DFT results

K2AcLuSe4 in P2/m by PBEsol -> bulk modulus 36 GPa
kotulskite (PdTe) in P63/mmc, -2.25% uniaxial strain along [0001] by PBEsol -> lowest optical phonon at the zone centre (negative if imaginary) 67.92 cm⁻¹
cubic Sr2HfAlO6 in Fm-3m by MACE-MPA-0 (machine-learned potential) -> bulk modulus 149 GPa
orthorhombic YInN2 in Pmn21 by PET-MAD-S 1.6 (machine-learned potential) -> bulk modulus 121 GPa
CaFeOS in P21, -1.2% biaxial strain in the (100) plane by PBEsol (remark: doubtful: the gap is so narrow that the bands may be crossed or inverted) -> computed band gap 0.13 eV [measured: unstrained CaFeOS (polar hexagonal layered, CaZnOS type, P63mc): band gap 1.43 eV (powder, diffuse reflectance UV-visible spectroscopy)]
monoclinic Ag2HgSnS2Te2 in C2 by MACE-MPA-0 (machine-learned potential) -> volume 29.9 Å³/atom
NaBeP in P63/mmc by BEEF-vdW -> formation energy -0.48 eV/atom
CaSnSeO6 in P312 by HSE06 -> electron effective mass 0.45 m_e
monoclinic Ta2TiGeSi5 in C2 by r²SCAN -> density 7.911 g/cm³, mean distance to the nearest neighbour 2.574 Å, lattice constant a 4.772 Å, lattice constant b 8.304 Å, lattice constant c 6.598 Å, β of the conventional cell 90.06 °
rhombohedral MgIn4As4Se in R3m by PBEsol -> formation energy -0.37 eV/atom
CaAg3Ga2 in Cmmm, -2% biaxial strain in the (001) plane by rev-vdW-DF2 -> volume 19.3 Å³/atom
PtCu3 in C2/m by LDA -> volume 12.0 Å³/atom
tetragonal SrCu2SiS4 in I-42m, +1.2% biaxial strain in the (001) plane by r2SCAN+D3(BJ)-ATM -> energy relative to the unstrained cell 1.556 meV/atom, mean in-plane stress, positive in tension 1.095 GPa
tetragonal ordered Mg0.25Cd0.25Zn0.5Se in I-42m by r2SCAN+D3(BJ)-ATM -> volume 24.7 Å³/atom
cubic Au2ZnGe in Fm-3m by MACE-MPA-0 (machine-learned potential) -> lowest optical phonon at the zone centre (negative if imaginary) 58.75 cm⁻¹
tetragonal YCuOSe in P4/nmm by LDA+U -> electron effective mass 0.25 m_e
orthorhombic Ta4PdPt5 in Amm2 by LDA (remark: doubtful: it includes the strain energy of another functional's geometry) -> formation energy -0.61 eV/atom
LiCaYF6 in P3 by mBEEF (remark: doubtful: the cell isn't fully relaxed) -> formation energy -4.06 eV/atom
monoclinic GaAlInBP4 in Pm by HSE06 -> mean distance from Al to its 4 nearest neighbours 2.379 Å, mean distance from In to its 4 nearest neighbours 2.478 Å
trigonal ordered Sn0.25Si0.75 in P3m1, -3% uniaxial strain along [0001] by r2SCANh (remark: doubtful) -> computed band gap 0.54 eV
trigonal BaMgSbH in P3m1 by mBEEF -> electron effective mass 0.39 m_e
tetragonal Zr2CO in P4mm, on the lattice of Zr2CN by LDA -> density of states within about 0.4 eV of the Fermi level 0.318 states/eV per atom
rhombohedral Sr2BN2I in R-3m by r²SCAN (remark: doubtful) -> hole mass (harmonic mean over directions) 3.603 m_e
Nb5Cr in Cmmm, -1.2% biaxial strain in the (010) plane by r²SCAN -> longest distance from Cr to its first shell of neighbours 2.824 Å, strain normal to the (010) plane 1.833 %